Calculated properties

TiO2 [Pnma], (010) surface, 3.8 Å film by HSE06 => ionization potential 8.90 eV [observed: TiO2 (anatase, I41/amd): ionisation energy = 7.3 eV (valence band maximum relative to vacuum)]
GaN, neutral gallium vacancy (V_Ga), 36-atom cell by GGA-PBEsol => net spin moment of the cell 2.982 μB, largest spin moment on one atom 0.438 μB
In2Zn [I4/mcm] by revPBE => density of states within about 0.4 eV of the Fermi level 0.436 states/eV per atom
CuPt-ordered GaAlAs2 [R3m], (11-20) surface, 16.0 Å film by GGA-PBE (remark: doubtful: it includes the strain energy of another functional's geometry) => surface energy 0.68 J/m2
AlIn2As3 (010) [Imm2], 12.6 Å film by GGA-PBEsol => electron affinity 4.06 eV
AlGaO3 [R-3] by PBE+D3 (remark: doubtful: it includes the strain energy of another functional's geometry) => energy of mixing from Al2O3 and Ga2O3 in the R-3 structure -1.677 meV/atom
W2GeSi3 (001) [Imma], 4.0 Å film by GGA-PBE => density of states within about 0.2 eV of the Fermi level 1.010 states/eV per atom
MoTa2W3B2P2 [Pm] by TPSS => density of states within about 0.4 eV of the Fermi level 0.466 states/eV per atom
NiPdSi2 (110) [P4mm], 6.8 Å film by GGA-PBEsol => mean distance to the nearest neighbour 2.355 Å, distance between the film's outermost nuclei 4.679 Å, shortest distance between two atoms 2.301 Å
Al2RhIr (110) [P4/mmm], 6.3 Å film by r²SCAN => surface energy 2.13 J/m2
NbAs (110) [I4_1md], 3.6 Å film by GGA-PBEsol => mean distance to the nearest neighbour 2.545 Å, distance between the film's outermost nuclei 3.014 Å, shortest distance between two atoms 2.528 Å
HfGeSi2O8 [C222] by HSE06@PBE => theoretical band gap 5.44 eV
ScInO3 (11-20) [R3c], 10.8 Å film by GGA-PBEsol => electron affinity 4.53 eV
ZnCuNiPt (110) [Pmm2], 4.3 Å film by GGA-PBE (remark: doubtful) => density of states within about 0.2 eV of the Fermi level 0.958 states/eV per atom
Ta3VO10 [Pm] by GGA-PBEsol => lattice constant a 3.885 Å, lattice constant b 3.783 Å, lattice constant c 12.69 Å, β of the conventional cell 90.14 °
AlGa2As3 [Cm], neutral aluminum vacancy (V_Al), 30-atom cell, from the pure elements by SevenNet-l3i5+D3(BJ) (machine-learned potential) => formation energy 2.40 eV
ZnMgO2 [R-3m], lithium dopant on a zinc site (Li_Zn), 1 in 8 by HSE06 => theoretical widest gap near the Fermi level 4.025 eV, theoretical gap between filled and empty levels 0.000 eV, net spin moment of the cell 0.995 μB, largest spin moment on one atom 0.175 μB [observed: ZnMgO2 (alloy, P63mc): band gap = 4.5 eV (film)]
NbTiSi4 [Amm2], neutral titanium vacancy (V_Ti), 30-atom cell, from the pure elements by GGA-PBE (remark: doubtful: it includes the strain energy of another functional's geometry) => formation energy 1.93 eV
TaSnS4 [P2/m] by optB88-vdW => density of states within about 0.2 eV of the Fermi level 0.394 states/eV per atom, shear modulus (Hill average) 24.51 GPa, Young's modulus (Hill average) 60.45 GPa, Poisson's ratio (Hill average) 0.233
Al [Fm-3m], (111) surface, 16.3 Å film by GGA-PBE => mean distance to the nearest neighbour 2.858 Å, distance between the film's outermost nuclei 14.15 Å, shortest distance between two atoms 2.858 Å
ZnBaSbF [P4/nmm], indium dopant on a zinc site (In_Zn), 1 in 8 by PBE0 (remark: doubtful) => net spin moment of the cell 1 μB
AgCa (001) [Cmcm], 13.7 Å film by r²SCAN => surface energy 0.73 J/m2
InGa3O6 [Cm] by HSE06 => theoretical widest gap near the Fermi level 3.390 eV, theoretical gap between filled and empty levels 3.390 eV [observed: (In0.25Ga0.75)2O3 (alloy): band gap = 4.55 eV (PLD film)]
Sb4S5Se [Cm], two-dimensional (2D) nanosheet, 1 layer by revPBE+D3(BJ) (remark: doubtful) => ionization potential 5.32 eV
Sb4S3Te3 [Cm] by MACE-MPA-0+D3(BJ) (machine-learned potential) => shear modulus (Hill average) 16.62 GPa, Young's modulus (Hill average) 44.29 GPa, Poisson's ratio (Hill average) 0.332
PdPtGeSi (100) [Pmn2_1], 5.4 Å film by GGA-PBE => density of states within about 0.2 eV of the Fermi level 0.451 states/eV per atom
1T-TiSe2, two-dimensional (2D) nanosheet, 5 layers by r2SCAN+rVV10 => density of states within about 0.2 eV of the Fermi level 0.242 states/eV per atom
HfTiSi4 [Amm2], Ga substituting for Si (site 3 of 4), 12.5% Ga by vdW-DF => density of states within about 0.4 eV of the Fermi level 0.259 states/eV per atom
PdPtCl4 [Pc], sheet, 1 layer by PBE+D3(BJ) => mean distance to the nearest neighbour 2.313 Å, height between the outermost atoms 5.332 Å, lattice constant a 6.338 Å, lattice constant b 7.879 Å
ScLu3S4 [Pm-3m], neutral scandium vacancy (V_Sc), 32-atom cell by PW91 => density of states within about 0.4 eV of the Fermi level 0.412 states/eV per atom
Tl2ClI [Amm2], two-dimensional (2D) nanosheet, 2 layers by LDA (remark: doubtful) => ionization potential 5.08 eV
fct PtFe (110), 3.8 Å film by WC => magnetic moment 1.78 μB/atom